First-principles data

Within r2SCAN, the Cd1 S2 Zn1 (112) surface [No. 115] is found to have a surface energy of 0.5 J/m².

Within r2SCAN, the (11-20) surface of Mg3Pd [P63/mmc] is found to have a work function of 3.9 eV.

the Ag1 Ga2 Li2 (01-15) surface [No. 166] was studied in r2SCAN, where its surface energy equals 0.7 J/m².

Cd2 O1 S1 [No. 122] was studied in HSE06, where its theoretical least direct gap equals 1.32 eV, its density equals 5.58 g/cm³ and its energy above competing phases equals 46 meV/atom.

Ga4 Hg1 Sb4 Te1 [No. 8] was studied in r2SCAN, where its volume equals 30 Å³ per atom.

Cd1 Ga1 Sb1 Te1 [No. 160] was studied in HSE06, where its formation energy equals -0.4 eV per atom.

Ga1 H5 Mg1 [No. 62] was studied in r2SCAN+rVV10, where its volume equals 12 Å³ per atom.

Within r2SCAN, Pt3Pb2Te2 [R-3m] is found to have a ratio of the second-greatest to the greatest of the three principal plasma energies of 1, a share of sunlight that a flat surface absorbs of 51 %, a transmittance of daylight through a film 10 nm thick of 25 %, a plasmonic quality −ε1/ε2 at 633 nm of 0.00, a reflectance at 633 nm of 47 % and a contrast of the reflectance between polarisations at 633 nm of 6 points.

Al1 Pd4 [No. 87] was studied in r2SCAN, where its spin polarisation of the current, negative for the minority spin equals 0.00 %, its lowest plasma frequency of any direction equals 4.26 eV, its highest plasma frequency of any direction equals 4.79 eV, its resistivity times mean free path equals 13.8 10⁻¹⁶ Ω m², its resistivity times mean free path, along the best axis equals 12.9 10⁻¹⁶ Ω m² and its resistivity times mean free path, along the worst axis equals 15.8 10⁻¹⁶ Ω m².

As measured, As1 In1 (zincblende, F-43m) has a thermal conductivity of 26 W/(m K) (298 K) and a thermal conductivity of 27 W/(m K) (298 K). Within Boltzmann equation in PET-MAD, on a structure that the potential relaxed and DFT didn't, As1 In1 [No. 136] (temperature: 300, grain: 20) is found to have a share of the lattice thermal conductivity that is tunnelling between modes at 300 K by the Boltzmann equation in a learned potential of 0.72 %, a share of the heat-carrying phonons' scattering that is by four-phonon collisions at 300 K by the Boltzmann equation in a learned potential of 16.5 %, a free path beyond which half of the heat is carried at 300 K by the Boltzmann equation in a learned potential of 128.4 nm, a lattice thermal conductivity along a at 300 K by the Boltzmann equation in a learned potential of 9.01 W/(m K), a lattice thermal conductivity along b at 300 K by the Boltzmann equation in a learned potential of 9.01 W/(m K) and a lattice thermal conductivity along c at 300 K by the Boltzmann equation in a learned potential of 12.02 W/(m K).

the Al4 Si2 Th1 (041) surface [No. 65] was studied in r2SCAN, where its surface energy equals 1.0 J/m².

Within AMSET without the carriers' screening of phonons (r2SCAN's bands fitted to HSE06's, with spin-orbit coupling), Ba1 Cu1 Si1 Te3 [No. 7] is found to have a share of polar phonons in the pure crystal's scattering of electrons at 600 K of 94 %, a ratio of the best axis's peak power factor with electrons at 600 K by AMSET to the worst axis's at that doping of 13.6, a peak power factor with electrons at 600 K by AMSET along the best axis of 9.8 μW/(cm K²), a conductivity with 10¹⁹ electrons per cm³ at 600 K by AMSET of 7 S/cm and a mobility with 10¹⁹ electrons per cm³ at 600 K by AMSET of 4 cm²/(V s).

Within r2SCAN+U, Co1 O5 Ru1 Sr1 [No. 14] is found to have a largest atomic moment of 1.78 μB, a magnetisation of 0.00 T and a lead of parallel spins over the best other order of -42 meV per magnetic atom.

Within Boltzmann equation in r2SCAN+rVV10, with Nb's mass set to 121.8, ilmenite-type NaNbO3 [R-3] (temperature: 300, grain: 20, mass of: Nb, mass: 121.8) is found to have a mean lattice thermal conductivity in grains of 20 nm at 300 K by the Boltzmann equation in r2SCAN, with one element's mass changed of 2.62 W/(m K).

Cu3 Mo2 O9 [No. 62] (gap: HSE06, wavelength: 248, thickness: 500) was studied in an independent-particle absorption spectrum (r2SCAN+U, shifted to HSE06's gap), where its theoretical height of the onset of absorption above the band gap equals 0.08 eV, its refractive index at 248 nm equals 2.43 and its birefringence at 248 nm equals 0.252.

Within r2SCAN+rVV10, TiRhGa [P63/mmc] is found to have a formation energy of -0.8 eV per atom.

When Sc2Si2O7 (C2/m) is measured, the volume is 11.47 Å³/atom (diffraction). thortveitite-type Sc2Si2O7 was studied in r2SCAN, where its volume equals 12 Å³ per atom.

Within r2SCAN, Al2 Ca4 O11 Si2 [No. 5] is found to have a formation energy of -3.3 eV per atom.

Hf1 Si2 Zr2 [No. 127] was studied in the Boltzmann equation for a metal (r2SCAN, scaled by Ziman's formula, with PBEsol's spin-orbit correction), where its phonon-limited resistivity at 77 K by Ziman's formula in r2SCAN, with any correction for spin-orbit coupling equals 5.51 μΩ cm.

Experimentally, Al2 Fe3 O12 Si3 (Ia-3d) has a refractive index of 1.83 (garnet, at 589 nm). Al2 Fe3 O12 Si3 [No. 230] was studied in HSE06, on the structure from r2SCAN+U, of the electrons alone, at long wavelengths, where its birefringence equals 0.000 and its refractive index equals 1.819.

Within r2SCAN+U+rVV10, Ba4 C1 Ca1 Cu2 O9 [No. 25] is found to have a density of 5.33 g/cm³ and an energy above competing phases of 24 meV/atom.

Within Boltzmann equation in the hybrid HSE06, with Cd's mass set to 65.4, columbite CdTa2O6 (temperature: 300, mass of: Cd, mass: 65.4) is found to have a mean lattice thermal conductivity at 300 K by the Boltzmann equation in HSE06, with one element's mass changed of 3.85 W/(m K), a lattice thermal conductivity in its best direction at 300 K by the Boltzmann equation in HSE06, with one element's mass changed of 4.72 W/(m K), a lattice thermal conductivity in its worst direction at 300 K by the Boltzmann equation in HSE06, with one element's mass changed of 3.19 W/(m K), a ratio of the best direction's lattice thermal conductivity to the worst's at 300 K by the Boltzmann equation in HSE06, with one element's mass changed of 1.48, a mean lattice thermal conductivity with one isotope of each element at 300 K by the Boltzmann equation in HSE06, with one element's mass changed of 3.88 W/(m K) and a mean width of the phonons, as a share of their frequency, at 300 K by the Boltzmann equation in HSE06, with one element's mass changed of 2.67 %.

Within HSE06, Al1 In3 N4 [No. 8] is found to have a theoretical least direct gap of 1.47 eV, a theoretical band gap with spin-orbit coupling of 1.47 eV, a density of 6.31 g/cm³ and an energy above competing phases of 126 meV/atom.

Within an optimally tuned hybrid (PBE-based, with a spin-orbit correction), Cu2 S3 Se1 Si1 Zn1 [No. 1] is found to have a theoretical excess of the least direct gap over the band gap, by the optimally tuned hybrid of 0.00 eV.

The (11-22) surface of Nb2MnFe3 [P63/mmc] was studied in r2SCAN, where its surface energy equals 2.6 J/m².

H6 Na2 O6 Zr1 [No. 147] was studied in r2SCAN+rVV10, where its static dielectric constant equals 7.

Within Boltzmann equation in r2SCAN, Na3 Si1 Te3 [No. 14] is found to have a mean width of the phonons, as a share of their frequency, at 300 K by the Boltzmann equation in r2SCAN of 13.00 %.

Ge1 H6 Na2 O6 [No. 147] was studied in r2SCAN+rVV10, where its static dielectric constant equals 6.

Within r2SCAN, C1 N2 Ti3 [No. 164] is found to have a shear modulus of 206 GPa and a Young's modulus of 498 GPa.

Ag2InGaTe2Se2 [C2] was studied in HSE06, where its theoretical band gap equals 1.1 eV.

Within phonons at Γ and the response to a field (r2SCAN), Al1 Cs1 O8 Se2 [No. 147] is found to have a static permittivity, as AMSET was given it of 6.1 and a polar phonon's effective energy of 36 meV.

the Al1 Hf2 Tc1 (331) surface [No. 225] was studied in r2SCAN, where its surface energy equals 2.1 J/m².